Calculated properties

- Fe₂MgPSi (#107): SevenNet-l3i5 (machine-learned potential) energy of formation -0.50 eV/atom
- TiMoAl2 (Imm2): MACE-MPA-0 (machine-learned potential) (remark: without LO-TO splitting) top optical phonon 280 cm-1
- VGe₂ (vanadium digermanide) (#180): r²SCAN volume 14.4 Å³/atom
- GaTaV₂ (#123): WC density of states within about 0.2 eV of the Fermi level 0.767 states/eV per atom, mean Fermi velocity 2.574 10⁵ m/s
- Ge₂IrSr (#166): LDA density of states within about 0.2 eV of the Fermi level 0.606 states/eV per atom, mean Fermi velocity 4.035 10⁵ m/s
- Al₂Co₂PbSi (#74), lattice parameters set to Co₂Al₂SiGe values: HSE06 density of states within about 0.4 eV of the Fermi level 0.381 states/eV per atom
- BNi₆Si₂ (#189): OFR2 volume 10.0 Å³/atom; vs lab value: volume 10.38 Å³/atom (diffraction)
- Hg₆S₅Se (#1): r²SCAN+D3(BJ) mean electron mass 0.59 m_e
- BaNa₂O₄Pt (#119): HSE03 lowest optical phonon at the zone centre (negative if imaginary) 12.73 cm⁻¹
- L11 CuPt (#166), at a pressure of 9 GPa: r²SCAN (remark: without LO-TO splitting) top optical phonon 263 cm-1
- AlAs₂Ga₃Sb₂ (#160), uniaxial [1-100] strain of +2%: PBEsol (remark: without LO-TO splitting) top optical phonon 353 cm-1
- AsBaF (#63), (001) in-plane biaxial strain of +1%: PBEsol energy relative to the unstrained cell 1.433 meV/atom, mean in-plane stress, positive in tension 0.990 GPa
- Pt₃S₃SeTe₂ (#156), (0001) in-plane biaxial strain of +2.4%: r²SCAN+D3(BJ) lattice constant a 3.848 Å, lattice constant c 14.43 Å, density 9.113 g/cm³, mean distance to the nearest neighbour 2.533 Å, shortest distance from Te to its first shell of neighbours 2.624 Å, longest distance from Te to its first shell of neighbours 2.625 Å
- As₃Ba₅I₃Ra (#8): HSE06 mean distance from Ra to its 3 nearest neighbours 3.340 Å, mean distance from Ba to its 3 nearest neighbours 3.268 Å
- Y2Zn2Te (P-6m2): r²SCAN resistivity from phonons at 300 K (in the basal plane) 53.60 μΩ cm, resistivity from phonons at 300 K (along c) 151.1 μΩ cm, electron-phonon coupling constant λ 0.434, electrons' mean free path at 300 K 4.245 nm
- CaZnGa4O8 (F-43m): LDA (VWN) (remark: doubtful) hole mass (harmonic mean over directions) 3.851 m_e
- MgIn2SiO6 (R3): r²SCAN static permittivity 12.2
- Cu₆TaVZn₄ (#139): HISS (remark: doubtful: it relaxed to a cell whose proportions differ from the given one's by over 8%) density of states within about 0.4 eV of the Fermi level 0.314 states/eV per atom
- AsAu₂CuTe₄ (#121): r²SCAN+SOC energy of formation 0.01 eV/atom
- NiAlP (F-43m): HSE06 volume 13.3 Å³/atom
- Al₂InNi₃ (#166): r²SCAN resistivity times mean free path, ρλ (along c) 8.108 10⁻¹⁶ Ω m²
- Co₂MnS₄ (#2): SevenNet-0 (machine-learned potential) (remark: not the ground state) shear modulus (Hill average) 36.92 GPa, Young's modulus (Hill average) 92.80 GPa, highest zone-centre vibration of the computed cell 375.9 cm⁻¹, Poisson's ratio (Hill average) 0.257, longitudinal speed of sound in a polycrystal 4.706 km/s, transverse speed of sound in a polycrystal 2.691 km/s
- Ag₅Sr (#216), lattice parameters set to CaAg₅ values: HSE06 calculated band gap 0.00 eV
- Ba₂GaSn (#38): PBEsol (remark: without LO-TO splitting) top optical phonon 154 cm-1